Crystal, Space group, Case, Theory, Result, expt.
PdNb2S3Se3, -, sheet, DFT-r2SCAN, lattice constant a 3.338 Å; lattice constant b 18.67 Å; mean distance to the nearest neighbour 2.445 Å; height between the outermost atoms 3.507 Å; shortest distance from Se to its first shell of neighbours 2.452 Å; longest distance from Se to its first shell of neighbours 3.338 Å, -
CoNiF4, "Cmmm, #65", -, DFT-PBE, lattice constant a 6.688 Å; lattice constant b 6.694 Å; lattice constant c 3.152 Å; density 4.557 g/cm³; mean distance to the nearest neighbour 2.029 Å, -
CuAu-ordered GaAs0.5Sb0.5, "P-4m2, #115", uniaxial strain ε = +1% along [001], DFT-PBE, lattice constant a 4.224 Å; lattice constant c 6.047 Å; density 5.174 g/cm³; mean distance to the nearest neighbour 2.569 Å; shortest distance from Sb to its first shell of neighbours 2.658 Å; longest distance from Sb to its first shell of neighbours 2.658 Å, -
body-centered cubic Nb, -, -, DFT-r2SCAN, lattice constant a 3.302 Å; density 8.574 g/cm³; mean distance to the nearest neighbour 2.859 Å, "a = 3.307 Å (bcc, 298 K), density 8.55 g/cm³ (298 K)"
Mn3PtNi2Sb3, "P3m1, #156", -1% (0001) biaxial strain, DFT-PBEsol, lattice constant a 4.141 Å; lattice constant c 10.43 Å; density 9.033 g/cm³; mean distance to the nearest neighbour 2.523 Å; shortest distance from Mn to its first shell of neighbours 2.507 Å; longest distance from Mn to its first shell of neighbours 2.917 Å, -
CoAlO3, R-3, at 9 GPa, DFT-PBEsol, lattice constant a 4.738 Å; lattice constant c 12.69 Å; density 5.407 g/cm³; mean distance to the nearest neighbour 1.843 Å; shortest distance from Co to its first shell of neighbours 1.885 Å; longest distance from Co to its first shell of neighbours 1.885 Å, -
Ag4VMn3O8, "P2/m, #10", -, PBE+U, lattice constant a 5.591 Å; lattice constant b 5.994 Å; lattice constant c 6.411 Å; β of the conventional cell 103.1 °, -
WMoGeSi3, "Cm, #8", uniaxial strain ε = +3% along [100], DFT-PBEsol, lattice constant a 8.801 Å; lattice constant b 3.206 Å; lattice constant c 6.458 Å; density 8.639 g/cm³; mean distance to the nearest neighbour 2.604 Å; shortest distance from Ge to its first shell of neighbours 2.649 Å, -
Heusler LiAg2In, Fm-3m, -, DFT-r2SCAN, lattice constant a 6.571 Å; density 7.902 g/cm³; mean distance to the nearest neighbour 2.845 Å; shortest distance from Li to its first shell of neighbours 2.845 Å; longest distance from Li to its first shell of neighbours 2.845 Å, a = 6.57 Å (diffraction)
tetragonal WSi2, I4/mmm, -2% uniaxial strain along [001], DFT-PBEsol, lattice constant a 3.216 Å; lattice constant c 7.664 Å; density 10.06 g/cm³; mean distance to the nearest neighbour 2.548 Å; shortest distance from Si to its first shell of neighbours 2.541 Å; longest distance from Si to its first shell of neighbours 2.615 Å, "unstrained WSi2 (C11, I4/mmm): a = 3.211, c = 7.868 Å; unstrained WSi2 (I4/mmm): density 9.86 g/cm³"
wurtzite Si0.5Ge0.5, -, -, DFT-PBEsol, lattice constant a 3.900 Å; lattice constant c 6.440 Å; density 3.943 g/cm³; mean distance to the nearest neighbour 2.393 Å; shortest distance from Ge to its first shell of neighbours 2.393 Å; longest distance from Ge to its first shell of neighbours 2.410 Å, -
CsTiBr3, "P63/mmc, #194", -, DFT-PBEsol, lattice constant a 7.691 Å; lattice constant c 5.847 Å; density 4.663 g/cm³; mean distance to the nearest neighbour 2.845 Å; shortest distance from Br to its first shell of neighbours 2.633 Å; longest distance from Br to its first shell of neighbours 2.633 Å, "a = 7.64, c = 6.16 Å (hexagonal)"
IrNi3Si4, "Cc, #9", uniaxial strain ε = +1.6% along [001], DFT-r2SCAN, lattice constant a 6.455 Å; lattice constant b 10.60 Å; lattice constant c 6.785 Å; density 7.877 g/cm³; mean distance to the nearest neighbour 2.306 Å; shortest distance from Ir to its first shell of neighbours 2.352 Å, -
Cs2RbV2F9, P63/mmc, -, PBE+U, lattice constant a 6.338 Å; lattice constant c 15.51 Å, -
Zr4CdSnC2, "P-6m2, #187", -, DFT (LDA), lattice constant a 3.307 Å; lattice constant c 14.68 Å; density 7.405 g/cm³; mean distance to the nearest neighbour 2.478 Å, -
Zr5AsPTe4, R3m, +1% biaxial strain in the (0001) plane, PBE+D3(BJ), lattice constant a 3.831 Å; lattice constant c 60.38 Å; density 6.959 g/cm³; mean distance to the nearest neighbour 2.751 Å; shortest distance from Zr to its first shell of neighbours 2.585 Å; longest distance from Zr to its first shell of neighbours 2.965 Å, -